DFT results

r2SCAN+D3(BJ) run on In2ZrN2 (indium zirconium nitride) in R-3m, no. 166 (remark: without LO-TO splitting) finished: highest optical phonon frequency at Γ = 572 cm⁻¹
GGA-PBEsol run on NiPtAg2O4 (nickel platinum silver oxide) in P2/m, no. 10, +3% uniaxial strain along [010], other dimensions held (remark: without LO-TO splitting) finished: highest optical phonon frequency at Γ = 662 cm⁻¹
r²SCAN run on HfSiC2 in Cm finished: mean distance d_avg of the 4 nearest atoms from the Hf site = 2.155 Å
HSE run on Ge2In2STe4 in P-3m1, no. 164, on the lattice of Sn2In2STe4 finished: computed electronic band gap = 0.32 eV
r²SCAN run on face-centered cubic iridium finished: DOS within ~0.2 eV of E_F = 0.890 states/eV per atom, avg. Fermi velocity v_F = 8.088 10⁵ m/s, ħω_p (directional average) = 10.78 eV, directionally averaged resistivity–mean free path product = 3.740 10⁻¹⁶ Ω m² [experiment: Ir (Fm-3m): product of resistivity and mean free path = 3.8 10⁻¹⁶ Ω m² (film, 295 K, by Fuchs' model, Fuchs-Sondheimer fit of resistivity against thickness)]
HSE run on LuAlO3 in P21/m finished: frequency of the lowest Γ-point optical mode (negative values denote imaginary frequencies) = 81.21 cm⁻¹
PBEsol+SOC run on rock-salt indium monoselenide, +1.5% biaxial strain in the (001) plane finished: computed electronic band gap = 0.00 eV [experiment: unstrained InSe (phase not stated): band gap = 1.32 eV (0 K)]
SevenNet-l3i5 (machine-learned potential) run on Mo-W-Ru-Ni compound Mo2WRu3Ni6 in C2/m, no. 12 finished: polycrystalline transverse sound velocity = 2.533 km s⁻¹, elastic Debye temperature θ_D = 363.1 K
r²SCAN run on Sn3Ge2C in I-4m2 (remark: without LO-TO splitting) finished: highest optical phonon frequency at Γ = 450 cm⁻¹
HSE run on Au-Zn compound AuZn5 in P-62m, no. 189, -1% biaxial strain in the (0001) plane (remark: without LO-TO splitting) finished: highest optical phonon frequency at Γ = 198 cm⁻¹
r²SCAN run on ZnSnBr6 in R-3 (remark: doubtful) finished: ⟨ε_∞⟩ = 5.283, polarization-averaged long-wavelength refractive index = 2.299
DD-RSH-CAM run on CsIO3 (cesium iodate) in R3m, no. 160, on the lattice of RbIO3 finished: computed lowest direct band-gap energy E_dir = 5.394 eV [experiment: unstrained CsIO3 (R3m): band gap = 4.2 eV (powder)]
GGA-PBEsol run on La2B3C in Imm2, no. 44 finished: K_0 = 151 GPa
HSE run on Heusler HfCo2Sn in Fm-3m finished: DOS within ~0.2 eV of E_F = 0.244 states/eV per atom, spin polarization near the Fermi level = -7.93 %, maximum atom-resolved spin moment = 1.422 μB
PET-OMat-S (machine-learned potential) run on ZrTi2Co6Ge3 (zirconium titanium cobalt germanide) in Immm, no. 71 finished: arithmetic mean of the Voigt and Reuss shear moduli = 70.95 GPa, Young's modulus (Voigt–Reuss–Hill average) = 186.9 GPa, frequency of the highest optical mode at Γ in the computed cell = 266.6 cm⁻¹, mixing energy relative to TiCo2Ge and ZrCo2Ge in the Fm-3m structure = 8.108 meV per atom, Poisson's ratio ν_H in the Hill approximation = 0.317, isotropic aggregate V_P = 5.721 km s⁻¹
GGA-PBEsol run on LuScTa2O8 (lutetium scandium tantalum oxide) in C2, no. 5 finished: computed lowest direct band-gap energy E_dir = 3.906 eV